Calculated properties

Compound	Symmetry	Case	Functional	Remark	Result	measured
Zn2Hg2S3Se	#25	uniaxial ε_[100] = +1.6%, ε⊥ = 0	HSE06@PBE	-	calculated direct gap Eg,dir 1.108 eV	-
KLaNb2O6	P4/mmm	-	DFT (PBEsol)	-	volume 13.2 Å³ per atom	-
hcp aluminum	#194	-	DFT (r2SCAN)	-	density of electronic states g(E) within roughly 0.2 eV on either side of the Fermi level 0.392 states/eV per atom; Fermi velocity averaged over the Fermi surface 15.29 10⁵ m/s	-
ordered Sc0.75Ga0.25N	#123	-	DFT (PBE)	-	Hill-averaged shear modulus GH 139.8 GPa; modulus of elasticity (Hill average) 338.6 GPa; C11 398.0 GPa; C12 61.71 GPa; C13 123.4 GPa	-
ordered Zr0.5Ti0.5Ge	#10	-	optB86b-vdW	-	density of electronic states g(E) within roughly 0.2 eV on either side of the Fermi level 0.489 states/eV per atom; Fermi velocity averaged over the Fermi surface 3.537 10⁵ m/s	-
BaFe2S3	#63	sheared by +4.5% between the [100] and [001] axes	PW91	-	density of electronic states g(E) within roughly 0.4 eV on either side of the Fermi level 0.589 states/eV per atom	-
GaAl2	#164	-	SevenNet-l3i5 (machine-learned potential)	doubtful: it relaxed to a cell whose proportions differ from the given one's by over 8%; without LO-TO splitting	maximum zone-center phonon frequency (no LO-TO splitting) 221 cm⁻¹	-
Ru2Ir3Si10	#139	lattice fixed to that of Ru2Co3Si10	SCAN	-	calculated energy band gap 0.00 eV	-
ordered Ta0.6Nb0.4C	#12	(010) in-plane biaxial strain of -2.4%	DFT (PBEsol)	-	maximum first-shell Ta–neighbour separation r_max 2.213 angstrom; lattice strain perpendicular to the (010) planes 1.620 %	-
ordered Mg0.5Zn0.5O	#51	(100) in-plane biaxial strain of +2%	PBE+D3(BJ)	-	maximum first-shell O–neighbour separation r_max 2.121 angstrom; lattice strain perpendicular to the (100) planes -1.730 %	-
Sb2OTe2	-	ultrathin sheet, -0.75% in-plane biaxial strain	HSE06@PBE	-	CBM depth below vacuum 3.54 eV	-
ordered FeSn0.25Si0.75	#146	-	SevenNet-0 (machine-learned potential)	-	compression modulus 151 GPa	-
Ni4Hg3Si3	#6	-	DFT (PBE)	doubtful: it includes the strain energy of another functional's geometry	formation energy from the elements -0.07 eV/atom	-
BeZn3S4	#156	-	DFT (PBEsol)	without LO-TO splitting	maximum zone-center phonon frequency (no LO-TO splitting) 581 cm⁻¹	-
tungsten ditelluride	#31	-	r2SCAN+D3(BJ)	-	unit-cell edge length a 3.502 angstrom; unit-cell edge length b 6.273 angstrom; unit-cell edge length c 14.24 angstrom; volumetric mass density 9.324 g/cm^3; average nearest-neighbor distance 2.743 angstrom; shortest center-to-vertex distance in the Te coordination polyhedron 2.705 angstrom	a = 6.282, b = 3.496 Å (orthorhombic Td, (literature setting, quoted experimental lattice constant, on the paper's own axes), density 9.4 g/cm³
GeSc2SeTe3	#44	-	SevenNet-0 (machine-learned potential)	without LO-TO splitting	maximum zone-center phonon frequency (no LO-TO splitting) 181 cm⁻¹	-
WMoSeTe3	#156	-	DFT (PBE)	doubtful: it includes the strain energy of another functional's geometry	formation energy from the elements -0.26 eV/atom	-
Ga2AlN3	P3m1	at 16 GPa	DFT (PBEsol)	-	unit-cell edge length a 3.085 angstrom; unit-cell edge length c 15.00 angstrom; volumetric mass density 5.600 g/cm^3; average nearest-neighbor distance 1.876 angstrom; shortest center-to-vertex distance in the Al coordination polyhedron 1.852 angstrom; maximum first-shell Al–neighbour separation r_max 1.868 angstrom	-
ordered ZnS0.5Se0.5	#156	-	HSE06@PBE	-	calculated direct gap Eg,dir 2.522 eV	-
GaSbBr6	-	ultrathin sheet, +1.5% in-plane biaxial strain	HSE06@PBE	-	calculated direct gap Eg,dir 3.079 eV	-
HfSiC2	#160	-	LDA (VWN)	doubtful	average electron effective mass 0.56 m₀	-
tantalum pentoxide	#8	under uniaxial strain of +4.5% in the [001] direction	DFT (PBE)	-	average electron effective mass 2.39 m₀	-
Nb2VN3	#187	(0001) in-plane biaxial strain of +3.6%	DFT (r2SCAN)	-	density of electronic states g(E) within roughly 0.4 eV on either side of the Fermi level 0.228 states/eV per atom; E(ε) − E(0) 57.22 meV/atom; average of the two in-plane principal stresses (tension taken as positive) 23.73 GPa	-
KAgAlF5	#47	sheared by +1.12% between the [001] and [100] axes	r2SCANh	-	calculated energy band gap 4.79 eV	-
AlB2As3	#164	-	PBE+D3(BJ)	-	volumetric mass density 4.678 g/cm^3; average nearest-neighbor distance 2.081 angstrom; unit-cell edge length a 3.359 angstrom; unit-cell edge length c 19.87 angstrom; ⟨d⟩ from the As site to its 3 NNs 2.196 angstrom	-
fcc iridium	#225	-	DFT (PBEsol)	-	compression modulus 387 GPa	bulk modulus 358 GPa (fcc)
MnNiF4	Cmmm	+2% biaxial strain in the (001) plane, other dimensions held	DFT (PBEsol)	-	net magnetic moment μ 0.50 μB per atom	-
Cd2PCl	#156	-	PBE+D3(BJ)	-	volume 27.8 Å³ per atom	-
InGaO3	#194	-	DFT (PBE)	-	volumetric mass density 6.450 g/cm^3; average nearest-neighbor distance 2.015 angstrom; unit-cell edge length a 3.365 angstrom; unit-cell edge length c 12.21 angstrom; mean first-shell distance at the O site 2.100 angstrom	a = 3.31, c = 12.039 Å (database record of J. Inorg. Nucl. Chem. 30)
AlIn2GaAs4	#111	under uniaxial strain of -0.8% in the [001] direction	DFT (PBEsol)	-	volume 25.3 Å³ per atom	-
delta-WN	P-6m2	-	DFT (r2SCAN)	-	density of electronic states g(E) within roughly 0.2 eV on either side of the Fermi level 0.512 states/eV per atom; Fermi velocity averaged over the Fermi surface 7.109 10⁵ m/s	-
Ag3In	#187	-	DFT (PBE)	-	C13 57.16 GPa; C33 117.0 GPa; C44 23.77 GPa; Hill-averaged Poisson ratio 0.375; vL (polycrystal) 3.238 km s⁻¹; isotropic aggregate VS 1.447 km s⁻¹	-